Calculated properties

DFT (LDA) predicts that BiSe (bismuth selenide) (space group No. 14) has a mean density of states in a window of roughly ±0.2 eV centred on EF of 0.379 states/eV per atom.

DFT-PBEsol gives ordered Sc0.5Al0.5N (space group No. 156) (remark: doubtful) a mh* (harmonic average over directions) of 7.843 m₀.

PBE+D3(BJ) predicts that ordered MoS1.5Se0.5 (space group No. 25) ((010)-plane biaxial strain: +3.6%, cell clamped out of plane) (remark: doubtful: the gap is so narrow that the bands may be inverted) has an effective mass of electrons of 0.58 m₀.

revTPSS gives Sn2SbTaO6 (space group No. 25) a calculated bandgap of 0.93 eV.

DFT-PBEsol gives ordered Ta0.5Nb0.5P (space group No. 25) ((001)-plane biaxial strain: -1%) a cell volume per atom of 15.4 Å3/atom.

MACE-MPA-0 (machine-learned potential) gives rock-salt CdTe a cell volume per atom of 29.0 Å3/atom. In the lab, CdTe (F-43m) shows a volume of 34.01 Å³/atom (diffraction).

MACE-MPA-0 (machine-learned potential) predicts that VS2 (vanadium sulfide) (space group No. 60) has a total energy with respect to the P42/mnm structure of -5.57 meV/atom.

DFT-PBE predicts that VMoGe2Si2 (space group No. 22) has a mean density of states in a window of roughly ±0.2 eV centred on EF of 0.582 states/eV per atom.

DFT-PBEsol gives KBe2BO3F2 (space group No. 155) (under uniaxial strain of +1.6% in the [11-20] direction) a c of 18.67 Å, a density of 2.385 g/cm3, an average distance from each atom to its closest neighbor of 1.597 Å, a minimum distance from B to its nearest neighbors of 1.377 Å, a longest B–neighbour distance in the first coordination sphere of 1.380 Å and a strain averaged over the two transverse directions of -0.546 %. Experimentally, unstrained KBe2BO3F2 (R32) has a = 4.427, c = 18.744 Å and a density of 2.4 g/cm³ (single crystal).

DFT-PBE gives B2 PdIn a density of 10.16 g/cm3, an average distance from each atom to its closest neighbor of 2.864 Å, an a-axis lattice constant of 3.306 Å and a mean Pd-site bond distance (CN = 8) of 2.864 Å. Experimentally, it has a = 3.249 Å (B2).

DFT (r2SCAN) gives Cd4MnSe5 (cadmium manganese selenide) (space group No. 160) a net magnetization of 0.50 μB/atom.

EAM (force field) predicts that intermetallic W2AuAl5 (space group No. 123) ((001)-plane biaxial strain: +1%) has a cell volume per atom of 17.1 Å3/atom.